Compound; Symmetry; Case; lab value; Functional; Result
SbSe4V; P-6m2; ε_biax = -2% in the (0001) plane; -; PBE+D3(BJ); "lattice constant a 3.399 Å; lattice constant c 13.01 Å; density 6.232 g/cm³; mean distance to the nearest neighbour 2.641 Å; shortest distance from Se to its first shell of neighbours 2.511 Å; longest distance from Se to its first shell of neighbours 2.770 Å"
chalcopyrite CuGaSe2; -; ε_biax = +2.4% in the (001) plane; unstrained CuGaSe2 (chalcopyrite, I-42d): a = 5.614, c = 11.03 Å (298 K), density = 5.56 g/cm³; r²SCAN; "lattice constant a 5.745 Å; lattice constant c 10.78 Å; density 5.435 g/cm³; mean distance to the nearest neighbour 2.435 Å; shortest distance from Ga to its first shell of neighbours 2.444 Å; longest distance from Ga to its first shell of neighbours 2.444 Å"
AlGaO4Zn; Imma; ε_biax = +1% in the (001) plane; -; GGA-PBEsol; "lattice constant a 5.833 Å; lattice constant b 5.907 Å; lattice constant c 8.151 Å; density 5.348 g/cm³; mean distance to the nearest neighbour 1.940 Å; shortest distance from Ga to its first shell of neighbours 1.992 Å"
ordered W0.25Mo0.75SeTe; P-6m2; ε_biax = +2% in the (0001) plane; -; rev-vdW-DF2; "lattice constant a 3.487 Å; lattice constant c 26.78 Å; density 7.643 g/cm³; mean distance to the nearest neighbour 2.640 Å; shortest distance from Se to its first shell of neighbours 2.572 Å; longest distance from Se to its first shell of neighbours 2.581 Å"
Al3La2O9Y; P-3m1; -; -; r²SCAN; "lattice constant a 5.310 Å; lattice constant c 6.496 Å; density 6.193 g/cm³; mean distance to the nearest neighbour 2.026 Å"
Al2Fe4Ni5Ta; P4/mmm; -; -; GGA-PBE; "lattice constant a 3.573 Å; lattice constant c 11.19 Å"
BeCd2HgSe4; Pmm2; -; -; GGA-PBEsol; "lattice constant a 4.096 Å; lattice constant b 8.259 Å; lattice constant c 5.929 Å; density 6.213 g/cm³; mean distance to the nearest neighbour 2.438 Å"
ordered Cd0.5Hg0.5Te; P3m1; -1% uniaxial deformation along [11-20]; -; r²SCAN; "lattice constant a 4.645 Å; lattice constant c 7.621 Å; density 6.676 g/cm³; mean distance to the nearest neighbour 2.837 Å; shortest distance from Hg to its first shell of neighbours 2.841 Å; longest distance from Hg to its first shell of neighbours 2.851 Å"
WMo3S6Se2; P3m1; -; -; PBE+D3(BJ); "lattice constant a 3.180 Å; lattice constant c 24.46 Å; density 6.371 g/cm³; mean distance to the nearest neighbour 2.424 Å; shortest distance from S to its first shell of neighbours 2.398 Å; longest distance from S to its first shell of neighbours 2.407 Å"
antifluorite GeMg2; -; -; a = 6.38 Å (antifluorite, 298 K), density = 3.08 g/cm³ (antifluorite); r²SCAN; "lattice constant a 6.355 Å; density 3.138 g/cm³; mean distance to the nearest neighbour 2.752 Å; shortest distance from Mg to its first shell of neighbours 2.752 Å; longest distance from Mg to its first shell of neighbours 2.752 Å"
K4SbTaO6; P3; -; -; GGA-PBE; "lattice constant a 6.127 Å; lattice constant c 6.589 Å; density 4.303 g/cm³; mean distance to the nearest neighbour 2.206 Å; shortest distance from K to its first shell of neighbours 2.527 Å; longest distance from K to its first shell of neighbours 3.576 Å"
ordered GeS0.5Se0.5; -; two-dimensional crystal, uniaxial strain of +1% parallel to the shortest primitive vector; -; GGA-PBEsol; "lattice constant a 3.886 Å; lattice constant b 4.007 Å; mean distance to the nearest neighbour 2.440 Å; height between the outermost atoms 2.491 Å; shortest distance from Se to its first shell of neighbours 2.513 Å; longest distance from Se to its first shell of neighbours 2.653 Å"
ordered SnS1.5Te0.5; P3m1; -; -; PBE+D3(BJ); "lattice constant a 3.742 Å; lattice constant c 12.08 Å; density 5.228 g/cm³; mean distance to the nearest neighbour 2.656 Å"
InKS2; R-3m; -; a = 3.875, c = 21.794 Å (α-NaFeO2 type, 298 K); GGA-PBEsol; "lattice constant a 3.877 Å; lattice constant c 21.69 Å; density 3.847 g/cm³; mean distance to the nearest neighbour 2.772 Å; shortest distance from S to its first shell of neighbours 2.652 Å; longest distance from S to its first shell of neighbours 2.652 Å"
VBrCl; Cm; -1% uniaxial strain along [100]; -; PBE+D3(BJ); "lattice constant a 5.986 Å; lattice constant b 3.681 Å; lattice constant c 6.028 Å; density 4.161 g/cm³; mean distance to the nearest neighbour 2.504 Å; shortest distance from Br to its first shell of neighbours 2.576 Å"
half-Heusler CuMgSn; -; -; a = 6.224 Å (diffraction); GGA-PBE; "lattice constant a 6.248 Å; density 5.625 g/cm³; mean distance to the nearest neighbour 2.705 Å"
BiSSbTe2; Pm; ε_biax = +0.75% in the (001) plane; -; GGA-PBEsol; "lattice constant a 7.312 Å; lattice constant b 4.227 Å; lattice constant c 10.29 Å; density 6.678 g/cm³; mean distance to the nearest neighbour 2.827 Å; shortest distance from Sb to its first shell of neighbours 2.582 Å"
In6AlGaTe8; Amm2; -; -; r²SCAN; "lattice constant a 12.23 Å; lattice constant b 12.31 Å; lattice constant c 7.002 Å; density 5.690 g/cm³; mean distance to the nearest neighbour 2.842 Å"
CuMn3O16P4; Pm; -; -; PBE+U; "lattice constant a 5.018 Å; lattice constant b 6.059 Å; lattice constant c 9.979 Å; β of the conventional cell 91.70 °"
PtRh; R-3m; ε_biax = +0.8% in the (0001) plane; -; GGA-PBEsol; "lattice constant a 2.750 Å; lattice constant c 13.19 Å; density 17.18 g/cm³; mean distance to the nearest neighbour 2.712 Å; shortest distance from Rh to its first shell of neighbours 2.712 Å; longest distance from Rh to its first shell of neighbours 2.750 Å"
SnCO4; Cc; -; -; GGA-PBE; "lattice constant a 10.06 Å; lattice constant b 8.627 Å; lattice constant c 4.057 Å; density 4.003 g/cm³; mean distance to the nearest neighbour 1.604 Å; β of the conventional cell 113.4 °"
C2Li3Sn; Imm2; pressure: 4 GPa; -; GGA-PBE; "lattice constant a 3.939 Å; lattice constant b 5.438 Å; lattice constant c 17.05 Å; density 2.975 g/cm³; mean distance to the nearest neighbour 1.913 Å; shortest distance from Li to its first shell of neighbours 2.028 Å"
Co5Ru3; Pmm2; ε_biax = +3% in the (010) plane; -; LDA; "lattice constant a 3.624 Å; lattice constant b 4.951 Å; lattice constant c 5.132 Å; density 10.78 g/cm³; mean distance to the nearest neighbour 2.454 Å; shortest distance from Co to its first shell of neighbours 2.445 Å"
AlGaNP; P3m1; -; -; GGA-PBEsol; "lattice constant a 3.457 Å; lattice constant c 5.808 Å; density 3.914 g/cm³; mean distance to the nearest neighbour 2.057 Å; shortest distance from P to its first shell of neighbours 2.238 Å; longest distance from P to its first shell of neighbours 2.383 Å"